With PBE, we obtain for trigonal Hf2CO (#164) a N(E) within ~0.2 eV of EF of 0.252 states/eV per atom and a ⟨vF⟩ of 3.811 10⁵ m/s. Calculations on B1 YS (uniaxial [110] strain of +2%, laterally clamped) with r²SCAN yield a N(E) within ~0.2 eV of EF of 0.451 states/eV per atom, a ⟨vF⟩ of 8.747 10⁵ m/s, a Drude plasma energy ħω_p averaged over directions of 6.761 eV, a (ρλ)_avg over directions of 10.23 10⁻¹⁶ Ω m², an E_strained − E_unstrained of 3.938 meV per atom and a uniaxial tensile stress (negative in compression) of 2.968 GPa. Calculations on hexagonal close-packed Ti with PBEsol yield a N(E) within ~0.2 eV of EF of 1.059 states/eV per atom, a ⟨vF⟩ of 2.601 10⁵ m/s, a Drude plasma energy ħω_p averaged over directions of 3.947 eV, a free-carrier plasma energy in the ab plane of 3.918 eV, a bare c-axis plasma frequency ωp,c of 4.005 eV and a (ρλ)_avg over directions of 11.35 10⁻¹⁶ Ω m². Measurements on Ti (P63/mmc) find a plasma energy of 2.52 eV (Drude fit by eye to infrared optical constants). Calculations on LuBr2 (Fm-3m) with PBEsol yield a N(E) within ~0.2 eV of EF of 0.857 states/eV per atom, a ⟨vF⟩ of 3.641 10⁵ m/s, a Drude plasma energy ħω_p averaged over directions of 3.939 eV and a (ρλ)_avg over directions of 14.45 10⁻¹⁶ Ω m². Calculations on rhombohedral zirconium vanadium carbide ZrVC2 (#160) with PBE yield a N(E) within ~0.2 eV of EF of 0.615 states/eV per atom and a ⟨vF⟩ of 2.636 10⁵ m/s. With PW91, we obtain for CoCuAl3 (P3m1) a N(E) within ~0.2 eV of EF of 0.275 states/eV per atom. With r²SCAN, we obtain for tetragonal HfH2 ((001) in-plane biaxial strain of +1.6%, no out-of-plane cell relaxation) a N(E) within ~0.2 eV of EF of 0.160 states/eV per atom, a ⟨vF⟩ of 5.257 10⁵ m/s, a Drude plasma energy ħω_p averaged over directions of 4.028 eV, a free-carrier plasma energy in the ab plane of 4.033 eV, a bare c-axis plasma frequency ωp,c of 4.020 eV and a (ρλ)_avg over directions of 19.60 10⁻¹⁶ Ω m². With PBEsol, we obtain for orthorhombic Cu-Al compound CuAl3 (#65) a N(E) within ~0.2 eV of EF of 0.350 states/eV per atom, a ⟨vF⟩ of 10.29 10⁵ m/s, a Drude plasma energy ħω_p averaged over directions of 9.664 eV and a (ρλ)_avg over directions of 6.723 10⁻¹⁶ Ω m². Calculations on trigonal titanium molybdenum carbide TiMoC (#156) with r2SCAN+SOC yield a N(E) within ~0.2 eV of EF of 0.452 states/eV per atom and a ⟨vF⟩ of 2.019 10⁵ m/s. With LDA, we obtain for CsCl-type RuGa (at 4.5 GPa) a N(E) within ~0.2 eV of EF of 0.845 states/eV per atom, a ⟨vF⟩ of 5.009 10⁵ m/s, a Drude plasma energy ħω_p averaged over directions of 7.780 eV and a (ρλ)_avg over directions of 5.576 10⁻¹⁶ Ω m². With PBEsol, we obtain for rock-salt TaC (Fm-3m) a N(E) within ~0.2 eV of EF of 0.313 states/eV per atom, a ⟨vF⟩ of 9.623 10⁵ m/s, a Drude plasma energy ħω_p averaged over directions of 8.310 eV and a (ρλ)_avg over directions of 6.938 10⁻¹⁶ Ω m². In the lab, TaC (Fm-3m) shows a plasma energy of 7.9 eV (fit to optical phase data). Calculations on Ag3Au (Fm-3m) with PBEsol yield a N(E) within ~0.2 eV of EF of 0.271 states/eV per atom, a ⟨vF⟩ of 12.82 10⁵ m/s, a C11 of 119.4 GPa, a C12 of 132.4 GPa and a C44 of 71.24 GPa. With PBEsol, we obtain for fcc Pt a N(E) within ~0.2 eV of EF of 1.784 states/eV per atom, a ⟨vF⟩ of 4.312 10⁵ m/s, a Drude plasma energy ħω_p averaged over directions of 8.900 eV and a (ρλ)_avg over directions of 3.443 10⁻¹⁶ Ω m². When it is measured, the plasma energy is 6.6 eV (300 K, infrared Drude fit). Calculations on γ-TiCu (biaxial ε∥ = -1.2%, (110) plane) with r²SCAN yield a N(E) within ~0.2 eV of EF of 0.563 states/eV per atom, a ⟨vF⟩ of 3.974 10⁵ m/s, an E_strained − E_unstrained of 3.645 meV per atom and an avg. in-plane stress (+ = tension) of -3.593 GPa. With LDA, we obtain for tetragonal Ta-Pt-Al compound TaPt2Al (#123) a N(E) within ~0.2 eV of EF of 0.623 states/eV per atom and a ⟨vF⟩ of 4.707 10⁵ m/s. With PBE, we obtain for tetragonal Ta-Co-Al compound TaCo2Al (#123) (at the lattice parameters of TaRu2Al) a N(E) within ~0.2 eV of EF of 0.481 states/eV per atom, a ⟨vF⟩ of 3.069 10⁵ m/s, an electron spin polarization in an energy window around EF of 56.75 % and a largest local spin magnetic moment μ_spin of 1.053 μ_B. Experimentally, unstrained TaCo2Al (Fm-3m) has an ordered moment of 0.75 μB (for Co). Calculations on hexagonal BN (#187) with r2SCAN+D3(BJ) yield a N(E) within ~0.2 eV of EF of 0.200 states/eV per atom, a ⟨vF⟩ of 9.200 10⁵ m/s and a total energy per atom referenced to the zinc-blende (B3) structure of 2721 meV per atom. With PBEsol, we obtain for cubic Zn-Pt compound ZnPt (#221) a N(E) within ~0.2 eV of EF of 0.474 states/eV per atom, a Drude plasma energy ħω_p averaged over directions of 6.890 eV and a (ρλ)_avg over directions of 8.624 10⁻¹⁶ Ω m². Calculations on body-centered cubic Nb with PBE yield a N(E) within ~0.2 eV of EF of 1.541 states/eV per atom and a ⟨vF⟩ of 5.523 10⁵ m/s. With PW91, we obtain for tetragonal GePdSi (#129) a N(E) within ~0.2 eV of EF of 0.477 states/eV per atom. Calculations on β-NiZn (#221) (at the lattice parameters of NiAl) with revPBE+SOC yield a N(E) within ~0.2 eV of EF of 0.586 states/eV per atom, a ⟨vF⟩ of 4.448 10⁵ m/s and a largest local spin magnetic moment μ_spin of 0.000 μ_B. Calculations on delta-Pd2Al3 (P-3m1) with LDA yield a N(E) within ~0.2 eV of EF of 0.226 states/eV per atom. Calculations on tetragonal tungsten titanium carbide WTiC (#119) with r²SCAN yield a N(E) within ~0.2 eV of EF of 0.501 states/eV per atom, a Hill-averaged shear modulus GH of 105.2 GPa, an E_VRH of 273.3 GPa, a C11 of 481.3 GPa, a C12 of 139.1 GPa and a C13 of 137.7 GPa. With PBEsol, we obtain for MAX-phase Ti2CGe (biaxial ε∥ = +2%, (0001) plane) a N(E) within ~0.2 eV of EF of 0.405 states/eV per atom, an E_strained − E_unstrained of 10.28 meV per atom and an avg. in-plane stress (+ = tension) of 6.198 GPa. With PBEsol, we obtain for tetragonal hafnium titanium carbide HfTi3C4 (#123) a N(E) within ~0.2 eV of EF of 0.152 states/eV per atom, a Hill-averaged shear modulus GH of 187.0 GPa, an E_VRH of 451.6 GPa, a C11 of 500.0 GPa, a C12 of 155.1 GPa and a C13 of 113.0 GPa. Calculations on Zr2MoN (P63/mmc) with TPSS yield a N(E) within ~0.2 eV of EF of 1.051 states/eV per atom. With r²SCAN, we obtain for tetragonal tungsten vanadium carbide WVC2 (#115) a N(E) within ~0.2 eV of EF of 0.591 states/eV per atom, a ⟨vF⟩ of 3.821 10⁵ m/s, a Drude plasma energy ħω_p averaged over directions of 4.871 eV, a free-carrier plasma energy in the ab plane of 4.872 eV, a bare c-axis plasma frequency ωp,c of 4.869 eV and a (ρλ)_avg over directions of 9.423 10⁻¹⁶ Ω m². Calculations on AgAl4 (I4/m) (on the lattice of CuAl4) with PBEsol yield a N(E) within ~0.2 eV of EF of 0.340 states/eV per atom, a Drude plasma energy ħω_p averaged over directions of 9.528 eV, a free-carrier plasma energy in the ab plane of 9.109 eV, a bare c-axis plasma frequency ωp,c of 10.31 eV, a (ρλ)_avg over directions of 7.026 10⁻¹⁶ Ω m² and an in-plane ρλ product of 7.805 10⁻¹⁶ Ω m². With PBE, we obtain for orthorhombic ruthenium tungsten molybdenum carbide RuW2MoC4 (#25) a N(E) within ~0.2 eV of EF of 0.391 states/eV per atom. Calculations on fcc Zr with SCAN yield a N(E) within ~0.2 eV of EF of 1.437 states/eV per atom and a ⟨vF⟩ of 4.960 10⁵ m/s. Calculations on trigonal lead zinc telluride Pb2ZnTe3 (#164) with LDA yield a N(E) within ~0.2 eV of EF of 0.113 states/eV per atom. With PBEsol, we obtain for rocksalt NbC ((001) in-plane biaxial strain of +3%, no out-of-plane cell relaxation) a N(E) within ~0.2 eV of EF of 0.388 states/eV per atom, a ⟨vF⟩ of 7.774 10⁵ m/s, a Drude plasma energy ħω_p averaged over directions of 7.250 eV, a free-carrier plasma energy in the ab plane of 7.201 eV, a bare c-axis plasma frequency ωp,c of 7.347 eV and a (ρλ)_avg over directions of 7.353 10⁻¹⁶ Ω m².